Formula & Symmetry & System & Theory & Volume [Å³/atom] & expt. \\
\hline
ZnGeN2 & R3m & - & r2SCAN & 11.5 & ZnGeN2 (Pna21): volume 11.40 Å³/atom (diffraction) \\
BP & R$\bar{3}$m & - & PBEsol & 11.8 & BP (F-43m): volume 11.68 Å³/atom (diffraction) \\
BiRuO$_3$ & R3c & biaxially strained by +1.5% in the (0001) plane & r2SCAN & 12.2 & - \\
InAlNSb & R3m & - & r2SCAN & 21.7 & - \\
HfNb$_3$N$_4$ & Imm2 & biaxially strained by +1% in the (100) plane & PET-OMat-S (machine-learned potential) & 11.2 & - \\
GdLaO$_3$ & P3m1 & - & MACE-MPA-0 (machine-learned potential) & 15.5 & - \\
CsRbTiCl$_6$ & F$\bar{4}$3m & - & LDA & 25.6 & - \\
MgScGaSnN$_4$ & Pm & biaxially strained by +1.2% in the (100) plane & PET-OMAD-S (machine-learned potential) & 13.5 & - \\